DFT results

## PdS (P6₃/mmc)
DFT (PBE) results
electronic density of states near the Fermi level (within about 0.2 eV): 0.517 states/eV per atom
average band velocity magnitude at EF: 3.657 10⁵ m/s
E − E(P42/m): 196.2 meV per atom

## BaBiNaO₆Ti (F4̄3m)
MACE-MPA-0 (machine-learned potential) results
bulk modulus B: 127 GPa

## antiperovskite CMn₃Zn (Pm3̄m), non-spin-polarized
DFT (PBE) results
lattice parameter along the a axis: 3.778 angstrom
density: 7.456 g cm⁻³
avg. NN distance rNN: 2.046 angstrom
observed: CMn3Zn (perovskite, Pm-3m): a = 3.92 Å

## BiLiO₃ (R3̄c)
DFT (PBEsol) results
min. optical phonon freq. at Γ (imag. as negative): -172.0 cm⁻¹

## ordered Ga₀.₂Al₀.₈ (I4/mmm)
MACE-MPA-0 (machine-learned potential) results
remark: without LO-TO splitting
highest phonon wavenumber at q = 0 (without LO–TO splitting): 264 cm⁻¹

## N₂P₂Si₃ (P2₁/m), keeping the Ge₃N₂P₂ lattice
PET-OMat-S (machine-learned potential) results
remark: without LO-TO splitting
highest phonon wavenumber at q = 0 (without LO–TO splitting): 857 cm⁻¹

## alpha-PbO2-type O₂Sn, uniaxial ε_[100] = -2.25%, ε⊥ = 0
DFT (r2SCAN) results
calculated band-gap energy: 2.31 eV
observed: O2Sn (Pbcn): band gap = 3.74 eV (film, optical transmission)

## BaHfO₂S (P4/mmm)
DFT (r2SCAN) results
CBM effective mass: 0.42 m_0

## Cl₁₂InK₄Ta (R3̄m)
HSE06@PBE results
calculated lowest direct bandgap: 3.221 eV

## Ag₂InLu (Fm3̄m)
DFT (PBE) results
V/N: 20.9 A^3/atom

## Ta3W2N5 (Amm2)
DFT (LDA) results
calculated band-gap energy: 0.00 eV

## ZnIn2Se4 (Aem2)
DFT (PBEsol) results
E_f: -0.55 eV/atom

## Ti4TeSe3 (P-6m2), on the lattice of Ti4TeS3
DFT (PBE) results
electronic density of states near the Fermi level (within about 0.2 eV): 0.544 states/eV per atom

## SnTe₂Zn, sheet
DFT (PBEsol) results
remark: doubtful
E_vac − E_VBM: 4.27 eV

## NaOH (R3m), +2.25% shear strain between [0001] and [11-20]
GW (G0W0 from PBEsol) results
calculated band-gap energy: 6.36 eV

## Ge₂Si (Fm3̄m)
DFT (PBEsol) results
V/N: 19.3 A^3/atom

## Hg2TeS (Fmmm), at 4 GPa
DFT (PBEsol) results
V/N: 23.0 A^3/atom

## NbSi₆V₂ (C222), at 2 GPa
DFT (PBEsol) results
V/N: 13.1 A^3/atom

## K3TaO8 (I-42m), +1.6% biaxial strain in the (001) plane, other dimensions held
SCAN results
calculated band-gap energy: 3.75 eV

## Co₂Rh (C2/m), -3% strain applied along the [010] axis
DFT (LDA) results
magnetization M: 1.00 μ_B/atom

## B₄CdSi (Pmmm)
DFT (r2SCAN) results
lattice parameter along the a axis: 3.083 angstrom
unit-cell parameter b: 3.706 angstrom
c: 5.353 angstrom
density: 4.988 g cm⁻³
avg. NN distance rNN: 2.024 angstrom

## AlB₂Re₂ (Cmmm)
SevenNet-l3i5 (machine-learned potential) results
bulk modulus B: 179 GPa

## ordered Sn₀.₃Ge₀.₃Si₀.₄ (Imm2), +1.5% strain applied along the [010] axis
SevenNet-0 (machine-learned potential) results
V/N: 25.4 A^3/atom

## Ag₃Al₂Cu₃ (Pmm2)
RPBE results
remark: doubtful: it includes the strain energy of another functional's geometry
E_f: 0.02 eV/atom

## NbRu (R-3m)
PET-MAD-S 1.6 (machine-learned potential) results
remark: doubtful: it relaxed to a cell whose proportions differ from the given one's by over 8%
E_f: -0.05 eV/atom

## NdOI (P4/nmm), at 8 GPa
PBE+D3(BJ) results
magnetization M: 1.00 μ_B/atom

## B2 CaTl
DFT (PBEsol) results
E_f: -0.52 eV/atom
observed: formation enthalpy = -39 kcal/mol, or -0.846 eV/atom (CsCl type, 298 K)

## LiBe2SiGe (P4/nmm)
DFT (PBE) results
lattice parameter along the a axis: 3.754 angstrom
c: 10.13 angstrom
density: 2.923 g cm⁻³
avg. NN distance rNN: 2.381 angstrom
shortest Be nearest-neighbour distance: 2.196 angstrom
maximum first-shell bond length around beryllium: 2.397 angstrom

## GaN₂Y (P3m1)
DFT (PBE) results
bulk modulus B: 119 GPa

## BLaN₂ (P1̄)
DFT (PBEsol) results
remark: doubtful
hole conductivity effective mass (directional harmonic mean): 1.524 m_0

## CrFeHgZn (P4mm), at 8 GPa
DFT (PBEsol) results
remark: not the ground state
volumetric change: -5.754 %

## Al₂GaN₃ (I4/mmm)
DFT (PBEsol) results
C13: 173.1 GPa
C33: 410.2 GPa
C44: 270.1 GPa
νH: 0.193
speed of sound (longitudinal, polycrystalline): 9.862 km/s
S-wave velocity of the polycrystalline material: 6.083 km/s